First-principles data

CuAl3O6 (#148) by r2SCAN meta-GGA -> V/N 8.8 Å^3/atom
Mn3PdF8 (#148) by r2SCAN+U -> V/N 12.1 Å^3/atom
VRu3Si2 (#164) by r2SCAN meta-GGA -> V/N 12.7 Å^3/atom
FeAl2VO6 (R3) by r2SCAN+U -> V/N 9.3 Å^3/atom
Cu2CoScO5 (#15) by r2SCAN+U -> V/N 10.8 Å^3/atom
ilmenite sodium antimonate (#148) by LAK -> V/N 13.0 Å^3/atom; vs measured: volume 12.92 Å³/atom (diffraction)
BaV3NS4 (#4) by r2SCAN meta-GGA -> V/N 20.8 Å^3/atom
V9Os3Ir2B22 (P-6m2) by r2SCAN meta-GGA -> V/N 8.6 Å^3/atom
Mn2(CN2)N (#115) by r2SCAN+rVV10 -> V/N 12.3 Å^3/atom
Na3VO4·3H2O (#146) by r2SCAN meta-GGA -> V/N 9.3 Å^3/atom
SC16 gallium arsenide by r2SCAN meta-GGA -> V/N 21.1 Å^3/atom; vs measured: GaAs (F-43m): volume 22.59 Å³/atom (diffraction)
Sc3Fe2CoGe3 (#62) by r2SCAN meta-GGA -> V/N 16.1 Å^3/atom